Calculations on gamma-TiH (space group P4$_{2}$/mmc) (pressurized to 7.5 GPa) with DFT-PBEsol yield a density of states within about 0.2 eV of the Fermi level of 0.543 states/eV per atom and a mean Fermi velocity of 2.688 10⁵ m/s. With DFT-PBEsol, we obtain for rock-salt ZrN (space group Fm$\bar{3}$m) a density of states within about 0.2 eV of the Fermi level of 0.325 states/eV per atom, a mean Fermi velocity of 10.38 10⁵ m/s, a shear modulus (Hill average) of 161.9 GPa, a Young's modulus (Hill average) of 404.9 GPa, an elastic constant C11 of 589.5 GPa and an elastic constant C12 of 110.1 GPa. Experiment gives it a shear modulus of 160 GPa, a Young's modulus of 510 GPa (fcc), a C11 of 471 GPa (rock salt) and a C12 of 88 GPa (295 K, neutron scattering). Calculations on osbornite (TiN) with WC yield a density of states within about 0.2 eV of the Fermi level of 0.422 states/eV per atom and a mean Fermi velocity of 7.066 10⁵ m/s. Calculations on cubic perovskite VPbO$_{3}$ with DFT-PBE yield a density of states within about 0.2 eV of the Fermi level of 0.383 states/eV per atom. Calculations on GeGa2Te4 (space group R-3m) (at 4.5 GPa) with rev-vdW-DF2 yield a density of states within about 0.2 eV of the Fermi level of 0.525 states/eV per atom. With DFT-PBEsol, we obtain for Zn$_{3}$Sb$_{2}$ (space group Pn$\bar{3}$m) (pressurized to 1.5 GPa) (remark: doubtful) a density of states within about 0.2 eV of the Fermi level of 0.268 states/eV per atom. Calculations on AgO (space group P42/mmc) (+1.6% biaxial strain in the (001) plane, other dimensions held) with DFT-PBE yield a density of states within about 0.2 eV of the Fermi level of 0.436 states/eV per atom, a mean Fermi velocity of 3.603 10⁵ m/s, an energy relative to the unstrained cell of 4.647 meV/atom and a mean in-plane stress, positive in tension of 2.855 GPa. With DFT-PBEsol, we obtain for monoclinic CoGe a density of states within about 0.2 eV of the Fermi level of 0.537 states/eV per atom. Calculations on L10 PtFe (space group P4/mmm) (pressurized to 5 GPa) with vdW-DF2 yield a density of states within about 0.2 eV of the Fermi level of 0.627 states/eV per atom, a mean Fermi velocity of 5.286 10⁵ m/s, a spin polarisation near the Fermi level of -41.97 % and a largest spin moment on one atom of 2.927 μB. When PtFe (P4/mmm) is measured, the ordered moment is 2.8 μB (for Fe, by neutron diffraction, on a bulk sample). With AM05, we obtain for ordered Ta$_{0.25}$Nb$_{0.75}$W (space group Cmmm) (+6.75% shear deformation between [001] and [010]) a density of states within about 0.2 eV of the Fermi level of 0.662 states/eV per atom, an energy relative to the unstrained cell of 26.81 meV/atom and a shear stress of 7.600 GPa. With DFT (r2SCAN), we obtain for Pd$_{5}$Pt (space group Pmmm) a density of states within about 0.2 eV of the Fermi level of 1.967 states/eV per atom. Calculations on CoNiSe2 (space group P-3m1) (-1% biaxial strain in the (0001) plane) with DFT (r2SCAN) yield a density of states within about 0.2 eV of the Fermi level of 0.760 states/eV per atom and a mean Fermi velocity of 3.437 10⁵ m/s. With SCAN, we obtain for RhHfGe (space group P$\bar{6}$2m) ((0001) biaxial strain, ε = -3%) a density of states within about 0.2 eV of the Fermi level of 0.462 states/eV per atom. With DFT (LDA), we obtain for PdSi (space group F$\bar{4}$3m) a density of states within about 0.2 eV of the Fermi level of 0.426 states/eV per atom, a mean Fermi velocity of 9.930 10⁵ m/s and an energy relative to the P213 structure of 428.9 meV/atom. With DFT-PBEsol, we obtain for ordered Ta$_{0.4}$Nb$_{0.6}$N (space group P$\bar{6}$m2) ((0001) biaxial strain, ε = -1.5%) (remark: doubtful) a density of states within about 0.2 eV of the Fermi level of 0.066 states/eV per atom. Calculations on InTi$_{3}$N$_{4}$ (space group Pm$\bar{3}$m) with DFT (LDA) yield a density of states within about 0.2 eV of the Fermi level of 0.450 states/eV per atom. Calculations on MnS (space group P6$_{3}$/mmc) (pressurized to 10 GPa) with DFT-PBEsol yield a density of states within about 0.2 eV of the Fermi level of 0.432 states/eV per atom and a largest spin moment on one atom of 2.189 μB. As measured, MnS (α, Fm-3m) at ambient pressure has an ordered moment of 5 μB (for Mn, low temperature, neutron diffraction). Calculations on NiPtCo (space group P3m1) with WC yield a density of states within about 0.2 eV of the Fermi level of 1.142 states/eV per atom, a mean Fermi velocity of 3.366 10⁵ m/s, a spin polarisation near the Fermi level of -69.15 % and a largest spin moment on one atom of 1.831 μB. Calculations on SnNi$_{2}$Au (space group P$\bar{6}$m2) (using the AuCu$_{2}$Sn cell parameters) with DFT-PBE yield a density of states within about 0.2 eV of the Fermi level of 0.622 states/eV per atom and a mean Fermi velocity of 3.996 10⁵ m/s. With LAK, we obtain for Pt$_{2}$Co$_{2}$GeSi$_{3}$ (space group Pm) a density of states within about 0.2 eV of the Fermi level of 0.179 states/eV per atom. With DFT-PBE, we obtain for NbZrSr$_{2}$O$_{6}$ (space group Pmm2) (using the Sr$_{2}$ZrPbO$_{6}$ cell parameters) a density of states within about 0.2 eV of the Fermi level of 0.248 states/eV per atom. With PBE+D4, we obtain for rock-salt BiSe a density of states within about 0.2 eV of the Fermi level of 0.727 states/eV per atom and a mean Fermi velocity of 9.832 10⁵ m/s. Calculations on NbW (space group Cmmm) with DFT-PBEsol yield a density of states within about 0.2 eV of the Fermi level of 0.605 states/eV per atom and a mean Fermi velocity of 7.715 10⁵ m/s. Calculations on Al$_{2}$Ga (space group P$\bar{3}$m1) (uniaxial [0001] strain of +1.5%) with DFT-PBE yield a density of states within about 0.2 eV of the Fermi level of 0.385 states/eV per atom, a mean Fermi velocity of 14.46 10⁵ m/s, an energy relative to the unstrained cell of 1.449 meV/atom and a uniaxial stress, positive in tension of 1.887 GPa.